Measurements on SiC (F-43m) find a hole mass of 0.45 m_e (3C). 3C-SiC in F-43m was studied in PW91, where its hole eff. mass (directional harmonic avg.) equals 0.504 mₑ.
Experimentally, In (I4/mmm) has a volume of 25.49 Å³/atom (diffraction). Within PET-OMAD-S (machine-learned potential), In in Im-3m is found to have a cell volume per atom of 25.8 A^3/atom.